{"formula": "PtTe4Ti", "sg": "P2/m", "case": "pressure: 6 GPa", "xc": "PBE+D3(BJ)", "lattice constant a [Å]": 5.659, "lattice constant b [Å]": 3.825, "lattice constant c [Å]": 6.439, "density [g/cm³]": 8.979, "mean distance to the nearest neighbour [Å]": 2.686, "shortest distance from Pt to its first shell of neighbours [Å]": 2.660}
{"formula": "orthorhombic zinc silicon nitride", "sg": "Pna2_1", "case": "uniaxial strain ε = +1.5% along [100]", "xc": "PBEsol", "lattice constant a [Å]": 5.319, "lattice constant b [Å]": 6.209, "lattice constant c [Å]": 5.019, "density [g/cm³]": 4.868, "mean distance to the nearest neighbour [Å]": 1.818, "shortest distance from Zn to its first shell of neighbours [Å]": 2.022, "observed": "ZnSiN2 (Pna21): a = 5.246, b = 6.28, c = 5.022 Å (powder XRD, on the paper's own axes)"}
{"formula": "Se6SnTaZr", "sg": "P3m1", "case": "pressure: 4 GPa", "xc": "PBE+D3(BJ)", "lattice constant a [Å]": 3.604, "lattice constant c [Å]": 17.40, "density [g/cm³]": 7.336, "mean distance to the nearest neighbour [Å]": 2.641, "mean distance from the Zr site to its 6 nearest neighbours [Å]": 2.652}
{"formula": "HfZrNb2O8", "sg": "P2/m", "case": "-0.8% uniaxial strain along [001]", "xc": "PBE", "lattice constant a [Å]": 6.202, "lattice constant b [Å]": 3.578, "lattice constant c [Å]": 6.144, "density [g/cm³]": 7.536, "mean distance to the nearest neighbour [Å]": 2.168, "shortest distance from Nb to its first shell of neighbours [Å]": 2.155}